Calculated properties

| crystal | space group | system | theory | remark | result | expt. |
|---|---|---|---|---|---|---|
| monoclinic Ge2N4Si | Cc, no. 9 | neutral Si-on-Ge antisite (site 2 of 2), vs. pure elements, 28 atoms/cell | r2SCAN+rVV10 | doubtful: it includes the strain energy of another functional's geometry | E_form -2.47 eV | - |
| CrMoCN | Pmm2 | neutral Mo-on-Cr antisite, 32-atom cell | DFT (PBE) | doubtful | total spin magnetic moment of the cell 0.948 μB | - |
| orthorhombic BiCl2CuS | Cmcm, no. 63 | Bi-site Zr, 25% Zr substitution | DFT-LDA | doubtful: the moment doesn't fit the electron count, so bands are partly filled on this k-mesh | theoretical largest gap near EF 0.624 eV; theoretical energy separation between the highest filled and lowest empty states 0.000 eV | undoped BiCl2CuS (Cmcm): band gap = 1.44 eV (polycrystal, optical transmission) |
| orthorhombic GeNiPtSi(010) surface | Pmc2_1, no. 26 | d_slab = 17.7 Å | DFT (PBEsol) | - | surface energy per unit area 1.97 J m⁻² | - |
| B1 NY(001) surface | - | d_slab = 9.8 Å | DFT (PBE) | - | CBM depth below vacuum 2.90 eV | - |
| hexagonal IrMn3 | P6_3/mmc, no. 194 | - | DFT (PBEsol) | - | formation energy per atom -0.20 eV per atom | - |
| rhombohedral CSi7 | R3, no. 146 | Si-site As (site 2 of 3), 1/28 substitution | GFN1-xTB (tight binding) | - | electronic density of states near the Fermi level (within about 0.4 eV) 0.249 states/eV per atom | - |
| beta-Si3N4 | P63/m | (0001) surface, 7.3 Å film | DFT (PBE) | - | average nearest-neighbor distance 1.687 Å; film thickness measured between the outermost atomic centers 6.417 Å; shortest nearest-neighbor distance 1.611 Å | - |